Calculated properties

Task: estimate the DFT (r2SCAN) result for AuOF (space group R-3).
Answer: phonon cut-off frequency ν_max 683 cm-1, highest Γ-point LO phonon wavenumber 682 cm-1, centroid of the phonon DOS 324 cm-1, Debye characteristic temperature from the first moment of the phonon spectrum 622 K, width of the widest forbidden frequency range between phonon bands 180 cm-1 and zero-point energy (ZPE) 60.3 meV atom⁻¹

Q: What does r²SCAN and r²SCAN+rVV10 give for wurtzite CdSe?
A: The ordinary refractive index is 2.517 and the refractive index for light polarized along the c axis is 2.536.
Experimentally, it has a refractive index of 2.4491 (at 4000 nm, in the basal plane, minimum deviation in a prism) and a refractive index of 2.5059 (hexagonal, 6mm, single crystal, at 1529.5 nm, along c).